## monoclinic Fe2SiGe in P2_1
DFT (r2SCAN) results
density of states within about 0.4 eV of the Fermi level: 0.635 states/eV per atom
spin polarisation near the Fermi level: -52.67 %
largest spin moment on one atom: 1.548 μB
energy of mixing from FeSi and FeGe in the P213 structure: 36.83 meV/atom

## triclinic Ga3In4P3Sb4 in P1, substitutional Mg impurity at the In site (site 2 of 4), 1 in 8
r²SCAN+rVV10+SOC results
remark: doubtful: it includes the strain energy of another functional's geometry
substitution energy: 0.0 eV

## trigonal In2GaAl3Sb6 (indium gallium aluminum antimonide) in P3m1, neutral vacant In site (site 2 of 2), 36-atom cell
DFT-PBEsol results
remark: doubtful: the moment doesn't fit the electron count, so bands are partly filled on this k-mesh
net spin moment of the cell: 0.729 μB
largest spin moment on one atom: 0.070 μB

## cubic NiO (nickel oxide) in Fm-3m, substitutional Sb impurity at the Ni site, 1 in 16
DFT-PBEsol results
remark: not the ground state
spin polarisation near the Fermi level: -35.16 %

## orthorhombic GaInS2Se in Cmc2_1, freestanding sheet, 3 layers
HSE06+D3 results
remark: doubtful: the cell may not be fully relaxed
electron affinity: 4.4 eV

## trigonal SrSn2Ge2 (strontium tin germanide) in P-3m1
DFT-PBEsol results
bulk modulus: 43 GPa

## hexagonal CaScB4 (calcium scandium boride) in P6/mmm, substitutional Lu impurity at the Sc site, 1 in 4
DFT-PBEsol results
density of states within about 0.4 eV of the Fermi level: 0.253 states/eV per atom

## tetragonal Na2RbSbO4 (100) in I-42m, 5.9 Å film
DFT (r2SCAN) results
electron affinity: 2.9 eV

## Y2NiZn in P4/mmm, (110) surface, 12.1 Å film
DFT (LDA) results
remark: doubtful: it includes the strain energy of another functional's geometry
surface energy: 1.3 J/m2

## rhombohedral SrBaSeTe (11-20) in R3m, 4.6 Å film
WC results
remark: doubtful: it includes the strain energy of another functional's geometry
surface energy: 0.5 J/m2

## orthorhombic TaAlB (tantalum aluminum boride) in Cmcm, (100) slab, 8.2 Å film
hybrid DFT (HSE06) results
work function: 4.6 eV

## Ba2Pd6GaAs in R-3m
DFT-PBEsol results
formation energy: -0.6 eV/atom

## monoclinic TiZrHfTe4Se2 in Cm
SevenNet-0 (machine-learned potential) results
remark: doubtful: it includes the strain energy of another functional's geometry
formation energy: -1.0 eV/atom

## intermetallic RuAgCu2, thin film exposing the (11-20) face, about 8 Å thick
DFT (r2SCAN) results
density of states within about 0.2 eV of the Fermi level: 0.577 states/eV per atom
spin polarisation near the Fermi level: -3.01 %

## orthorhombic Au2RbPSe4 (100) in I222, 12.8 Å film
DFT-PBEsol results
ionization energy: 4.6 eV

## orthorhombic intermetallic Ta4Mo3Ir in Pmmm
DFT (r2SCAN) results
volume: 16 Å³/atom

## TiGeO4 in Pmmm, Cl substituting for O (next to 1 Ge and 2 Ti), 1 in 24
TASK results
net spin moment of the cell: 1 μB
largest spin moment on one atom: 0.526 μB

## orthorhombic intermetallic ZrPt4Pd (010) in Cmcm, 11.9 Å film
r²SCAN+SOC results
density of states within about 0.2 eV of the Fermi level: 0.727 states/eV per atom

## monoclinic intermetallic Au3InAl (010) in P2_1/m, 6.4 Å film
DFT-PBEsol results
theoretical band gap: 0.0 eV

## triclinic Cr2Hf2C3 (chromium hafnium carbide) in P-1, substitutional Mo impurity at the Cr site, 1 in 10
BEEF-vdW results
density of states within about 0.4 eV of the Fermi level: 0.561 states/eV per atom

## monoclinic SrSnS2 (strontium tin sulfide) in P2_1/m, (001) slab, 11.8 Å film
DFT (r2SCAN) results
theoretical band gap: 0.8 eV

## cubic intermetallic FeCo2Ga in Fm-3m, substitutional Au impurity at the Fe site, 1 in 8
DFT-PBEsol results
lattice constant a: 5.673 Å
mean distance from the doped site to its 8 nearest neighbours: 2.523 Å
change in volume per atom: 1.923 %

## layered perovskite TiSr2O4
SevenNet-0 (machine-learned potential) results
volume: 14 Å³/atom
measured: volume = 13.58 Å³/atom (diffraction)

## tetragonal LaYSb (lanthanum yttrium antimonide) in P4/nmm
DFT (r2SCAN) results
elastic constant C33: 128.7 GPa
elastic constant C44: 29.14 GPa
Poisson's ratio (Hill average): 0.253
longitudinal speed of sound in a polycrystal: 4.168 km/s
transverse speed of sound in a polycrystal: 2.397 km/s
elastic Debye temperature: 251.2 K